NbSn2 in Fddd by SG4 => volume per atom 22 Å^3/atom [expt.: volume 22.19 Å³/atom (diffraction)]
AgAlO2 (silver aluminate), (100) thin film, around 11 Å in thickness by hybrid DFT (HSE06) => conduction band minimum below the vacuum level 4.4 eV
CuAlTe2 (copper aluminum ditelluride), neutral vacancy on the Te sublattice (site 1 of 2) in a sheet, 36-atom supercell, referenced to the pure elements by PET-OMat-S (machine-learned potential) => defect formation energy 1.4 eV
Fe4Co3 in I4/mmm, No. 139 by PET-OMat-S (machine-learned potential) => volume per atom 12 Å^3/atom
ScHf3N2 in P-3m1, No. 164, neutral interstitial H atom, 36-atom supercell, referenced to the pure elements by MACE-MPA-0 (machine-learned potential) => defect formation energy -1.0 eV
ZrIn2Al in I4/mmm, Zn substituting for Al, 1 in 9 by DFT (PBEsol) => ΔE_sub 0.4 eV
Ga12Sn3Sb6TeS2 in Fmm2, No. 42 by hybrid DFT (HSE06) => theoretical band gap 0.2 eV
In2Al5As7 in Cm, Si substituting for Al (site 2 of 5), 1 in 15 by r2SCAN+rVV10 (remark: doubtful) => ΔE_sub 2.1 eV
RaPo in Fm-3m, No. 225, (001) face, 14.6 Å thick film by hybrid DFT (HSE06) => ionisation energy 4.6 eV
Hf2Ta2TeS3Se4 in Cm, No. 8 by HSE06+D3(BJ) (remark: doubtful: it includes the strain energy of another functional's geometry) => formation enthalpy -1.2 eV/atom
La2PAs in R-3m, No. 166, (11-20) face, 6.4 Å thick film by r2SCAN+rVV10 => workfunction 3.4 eV
Zn7S4Te3 in R3m, No. 160, Se replacing Te (site 1 of 3), on 1 of 9 sublattice sites by MACE-MPA-0 (machine-learned potential) => ΔE_sub -0.7 eV
CaNbBi2O8 in Cmmm, No. 65, (100) face, 10.4 Å thick film by DFT (r2SCAN) => workfunction 6.9 eV
Fe3B4 in Immm, No. 71 by DFT (PBEsol) => formation enthalpy -0.3 eV/atom
YAM (YAM) by DFT (PBEsol) => volume per atom 13 Å^3/atom [expt.: volume 13.60 Å³/atom (293 K, diffraction)]
ZnSnO3 in Pnc2, neutral O vacancy (site 4 of 4), 40-atom cell by DFT-LDA => theoretical largest energy gap near the Fermi level 1.315 eV, theoretical HOMO-LUMO gap 1.315 eV [expt.: ZnSnO3 (phase not stated): band gap 3.5 eV (1e+20 carriers per cm³)]